Computed values

| compound | symmetry | system | method | remark | result | experiment |
|---|---|---|---|---|---|---|
| NbSTe | R3m, no. 160 | - | rev-vdW-DF2 | - | density of states within about 0.2 eV of the Fermi level 1.058 states/eV per atom; mean Fermi velocity 1.925 10⁵ m/s | - |
| VAsO₅ (vanadyl arsenate) | Pmn2₁, no. 31 | 2D sheet, layer number N = 1 | PBE+D3(BJ) | - | electron affinity 7.2 eV | - |
| NbWS2Se2 | P-6m2 | - | r2SCAN+D3(BJ) | - | formation energy -0.9 eV/atom | - |
| 4H-zinc sulfide | P6₃mc, no. 186 | - | GLLB-SC | - | theoretical widest gap near the Fermi level 3.780 eV; theoretical gap between filled and empty levels 3.780 eV | band gap = 3.85 eV (4H) |
| BaHfZn2 | P4/mmm | - | PBE | without LO-TO splitting | highest zone-center phonon frequency 149 cm-1 | - |
| SnSb₂S₂Te₂ | R-3m, no. 166 | (10-11) slab, 3.5 Å thin film | r²SCAN | - | mean distance to the nearest neighbour 2.658 Å; distance between the film's outermost nuclei 3.443 Å; shortest distance between two atoms 2.482 Å | - |
| Ni₂Ge (dinickel germanide) | P6₃/mmc, no. 194 | (11-20) slab, 7.9 Å thin film | revPBE | - | surface energy 1.3 J/m2 | - |
| Cu₂As | P4/nmm, no. 129 | (100) slab, 7.5 Å thin film | PBEsol | - | density of states within about 0.2 eV of the Fermi level 0.510 states/eV per atom | - |
| Pt₄SeS₇ | P3m1, no. 156 | - | PET-OMat-S+D3(BJ) (machine-learned potential) | - | volume 18 Å³/atom | - |
| CuAg3SO | R3m | - | PBE | - | formation energy -0.1 eV/atom | - |
| rutile-type ruthenium dioxide | - | neutral native oxygen interstitial (Oᵢ), Ru-rich environment, 24 atoms per supercell | PET-OMat-S (machine-learned potential) | - | formation energy 4.6 eV | - |
| Mg₃ZnO₄ | P3m1, no. 156 | (11-20) slab, 8.0 Å thin film | TPSS | - | electron affinity 2.7 eV | - |
| TaSnTe₂Se₂ | - | 2D sheet | PBE | doubtful | density of states within about 0.4 eV of the Fermi level 0.448 states/eV per atom | - |
| MgCoF₄ | Cmmm, no. 65 | (010) slab, 9.9 Å thin film | PBEsol | - | work function 5.2 eV | - |
| LiAgTaNbO6 | R3 | - | PBEsol | - | elastic Debye temperature 408.1 K | - |
| antifluorite Mg2Ge | Fm-3m | (111) surface, 18.4 Å film | PBE | doubtful: it includes the strain energy of another functional's geometry | surface energy 0.6 J/m2 | - |
| TaNbN | P4/nmm, no. 129 | (100) slab, 7.9 Å thin film | PBE | - | density of states within about 0.2 eV of the Fermi level 0.726 states/eV per atom | - |
| lacunar spinel GaNb₄Se₈ | - | neutral native gallium interstitial (Gaᵢ), calculated in a cell of 26 atoms | RPBE | - | density of states within about 0.4 eV of the Fermi level 0.394 states/eV per atom | - |
| GeSnSSe | R3m, no. 160 | (11-20) slab, 8.0 Å thin film | r²SCAN | - | electron affinity 3.8 eV | - |
| MnCuInAl | P4mm | - | SevenNet-0 (machine-learned potential) | - | elastic constant C44 11.09 GPa; Poisson's ratio (Hill average) 0.405; longitudinal speed of sound in a polycrystal 3.944 km/s; transverse speed of sound in a polycrystal 1.578 km/s; elastic Debye temperature 215.0 K | - |
| HfZrN₂ | I4₁/amd, no. 141 | - | PBEsol | - | formation energy -2.0 eV/atom | - |
| HfTiC₂ | R-3m, no. 166 | - | PET-MAD-S 1.6 (machine-learned potential) | - | formation energy -1.1 eV/atom | - |
| L10 NiFe | P4/mmm | - | EAM (force field) | - | volume 10 Å³/atom | volume = 11.49 Å³/atom (diffraction) |
| Co4SiGe3 | Cm | (010) surface, 9.1 Å film | PBEsol | - | density of states within about 0.2 eV of the Fermi level 0.787 states/eV per atom | - |
| SnGeSi2O8 | C2 | - | PBEsol | - | hole mass (harmonic mean over directions) 3.395 m_e; shear modulus (Hill average) 21.52 GPa; Young's modulus (Hill average) 42.32 GPa; highest zone-centre vibration of the computed cell 1073 cm⁻¹; energy of mixing from GeSiO4 and SnSiO4 in the C2221 structure 0.717 meV/atom; Poisson's ratio (Hill average) -0.017 | - |
| In₃P₂As | P3m1, no. 156 | neutral arsenic-site vacancy (V_As), calculated in a cell of 24 atoms | PBE | doubtful | net spin moment of the cell 0.493 μB; largest spin moment on one atom 0.029 μB | - |
| fcc iridium | - | (001) slab, 11.5 Å thin film | PBE | - | work function 5.6 eV | work function = 5.67 eV (fcc, single crystal, (001) face) |
| orthorhombic germanium monosulfide | - | 2D sheet, layer number N = 1 | vdW-DF-C09 | doubtful: it relaxed to a cell whose proportions differ from the given one's by over 8% | electron affinity 3.4 eV | GeS (Pnma): electron affinity = 4.11 eV (photoemission ionisation energy minus band gap) |
| Si₃C₂Ge | I-4m2, no. 119 | bismuth replacing silicon (Bi_Si) (next to 4 C), on 1 of 15 sublattice sites | PBE | - | substitution energy 3.6 eV | - |
| Al2AsSb | P-4m2 | neutral Al-on-As antisite, 32-atom cell, from the pure elements | SevenNet-l3i5 (machine-learned potential) | - | formation energy 2.1 eV | - |
| Y₂ScAlO₆ | - | slab cut parallel to the (11-20) plane, thickness ≈ 8 Å, Se substituted for the outermost O | optB88-vdW | - | electron affinity 4.5 eV | - |
| Cs₂SnBrI₅ | I4mm, no. 107 | - | PBEsol | - | theoretical widest gap near the Fermi level 1.950 eV; theoretical gap between filled and empty levels 0.000 eV | Cs2SnBrI5 (alloy, Fm-3m): optical gap = 1.38 eV (film, UV-vis-NIR absorption edge) |